rev-vdW-DF2 gives Ti2VAlC2 (P63mc) an average volume per atom of 12.0 Å3/atom.

DFT-LDA predicts that La2NBi (P4/nmm) has an average volume per atom of 26.1 Å3/atom.

r2SCAN+D3(BJ) predicts that VN2F4 (P-1) has an average volume per atom of 15.2 Å3/atom.

DFT-LDA gives ZrRh (Pnma) an average volume per atom of 17.3 Å3/atom. Experimentally, ZrRh (Pnma) has a volume of 19.66 Å³/atom (diffraction).

rVV10 predicts that Tl4O4Cl2IBr (Fmm2) has an average volume per atom of 23.6 Å3/atom.

DFT (PBEsol) predicts that white tin (Sn) (under biaxial strain of -1% in the (110) plane) has an average volume per atom of 26.5 Å3/atom. In experiments on unstrained Sn (I41/amd), the volume is 27.05 Å³/atom (diffraction).

r2SCAN+rVV10 gives CrHfWN3 (P3m1) an average volume per atom of 10.0 Å3/atom.

rSCAN gives Ti2Ag (I4/mmm) (under uniaxial strain of +1% in the [100] direction) an average volume per atom of 17.1 Å3/atom.

TPSS predicts that GeTe2 (P-3m1) has an average volume per atom of 27.9 Å3/atom.

GFN1-xTB (tight binding) predicts that Si2GeSn (R3m) (under biaxial strain of +2.4% in the (0001) plane) has an average volume per atom of 25.4 Å3/atom.

MACE-MPA-0 (machine-learned potential) predicts that spinel CdIn2O4 (Fd-3m) has an average volume per atom of 14.5 Å3/atom. Measurements on it find a volume of 13.75 Å³/atom (diffraction).

HSE06 hybrid DFT predicts that Co2ZrGe2 (I4/mmm) (under biaxial strain of +0.8% in the (110) plane) has an average volume per atom of 14.4 Å3/atom.